First-principles data

- ScPb2BiO6 (P4/mmm): MACE-MPA-0+D3(BJ) (machine-learned potential) mean atomic volume 14.6 Å³ per atom
- Ca2ScNbO6 (P4/mmm): GGA-PBE mean atomic volume 13.1 Å³ per atom
- Y3ScO6 (R3): GGA-PBEsol mean atomic volume 13.5 Å³ per atom
- PbHfO2S (P4/mmm), pressurized to 3 GPa: GGA-PBEsol mean atomic volume 16.7 Å³ per atom
- ordered Ge0.25Si0.75O2 (P2/m): GGA-PBEsol mean atomic volume 8.2 Å³ per atom
- Th3B2C3 (P2/m), +1% strain applied along the [001] axis: GGA-PBEsol mean atomic volume 15.5 Å³ per atom
- CsPbBr3 (Amm2): PET-MAD-S 1.6 (machine-learned potential) mean atomic volume 40.7 Å³ per atom; vs experimental value: CsPbBr3 (Pnma): volume 39.83 Å³/atom (diffraction)
- Co3NiSi2 (Amm2): GGA-PBEsol mean atomic volume 10.4 Å³ per atom
- GaAl6As6Bi (R3m): GGA-PBE mean atomic volume 24.8 Å³ per atom
- Mg3B2Se6 (Pnnm): MACE-MPA-0 (machine-learned potential) mean atomic volume 22.0 Å³ per atom
- Pb6SeTe5 (P-3m1): GFN1-xTB (tight binding) mean atomic volume 29.5 Å³ per atom
- LiLa4AuO8 (Cmmm): DFT-LDA mean atomic volume 13.2 Å³ per atom; vs experimental value: volume 14.80 Å³/atom (diffraction)
- MnCoNi (I4mm): MACE-MPA-0 (machine-learned potential) mean atomic volume 11.2 Å³ per atom
- KLaTe2 (R-3m), +3% uniaxial strain along [1-100]: MACE-MPA-0 (machine-learned potential) mean atomic volume 40.6 Å³ per atom; vs experimental value: unstrained KLaTe2 (R-3m): volume 38.36 Å³/atom (diffraction)
- HfSnO4 (P-4m2): CHGNet 0.3.0 (machine-learned potential) mean atomic volume 11.6 Å³ per atom
- SnMoS4 (P-6m2), (0001) biaxial strain, ε = -1%: PBE+D3(BJ) mean atomic volume 19.1 Å³ per atom